Simulation summary

| formula | symmetry | case | theory | remark | result | lab value |
|---|---|---|---|---|---|---|
| H3PO4 | P21/c | - | SCAN | - | theoretical Eg^dir 6.64 eV | - |
| chalcopyrite AgGaS2 | I-42d | - | r²SCAN0 | - | theoretical Eg^dir 3.31 eV | band gap 2.7 eV (chalcopyrite, 298 K) |
| rock-salt NiO | - | - | PBE+D3 | D3 may have made this false | cell volume per atom 9.1 A^3/atom | volume 9.12 Å³/atom (diffraction) |
| cotunnite-type SnCl2 | Pnma | - | revPBE | it relaxed far from the starting structure | lattice parameter along the a axis 13.872 Å; lattice parameter b 4.261 Å; unit cell dimension c 9.065 Å | a = 7.793, b = 4.43, c = 9.207 Å (diffraction, on the paper's own axes) |
| TiAl3-type VPt3 | - | - | r²SCANh | - | spin moment per V atom 1.59 μ_B; spin moment per Pt atom 0.09 μ_B | VPt3 (phase not stated): ordered moment 1 μB (for V, 1.7 K, atomically ordered) |
| Cs3Cu2I5 | Pnma | - | r²SCAN+D4 | - | formation energy from the elements -1.15 eV atom⁻¹ | - |
| C14 ScFe2 | P63/mmc | - | revPBE+D3 | - | formation energy from the elements -0.30 eV atom⁻¹ | - |
| HoCoO3 | Pnma | - | r²SCAN+D3 | - | lattice parameter along the a axis 5.399 Å; lattice parameter b 7.302 Å; unit cell dimension c 5.074 Å | a = 5.416, b = 7.375, c = 5.144 Å (diffraction, on the paper's own axes) |
| chalcopyrite AgGaTe2 | - | - | LDA | - | formation energy from the elements -0.21 eV atom⁻¹ | formation enthalpy -119.6 kJ/mol, or -0.3099 eV/atom (298 K, EMF) |
| CdMoTeO6 | P-421m | - | RPBE | it relaxed far from the starting structure | cell volume per atom 17.3 A^3/atom | volume 14.07 Å³/atom (293 K, diffraction) |
| rock-salt BaSe | Fm-3m | structure relaxed with r2SCAN+rVV10 | r²SCAN+rVV10 with independent particles and G0W0's gap, where absorption reaches 1 per μm | by direct transitions alone, 0.22 eV above the indirect gap | theoretical optical energy gap 3.80 eV | band gap 3.58 eV |
| scheelite-type CaMoO4 | I41/a | - | AM05 | - | bulk modulus 75 GPa | bulk modulus 81 GPa (powellite, single crystal, 298 K, adiabatic) |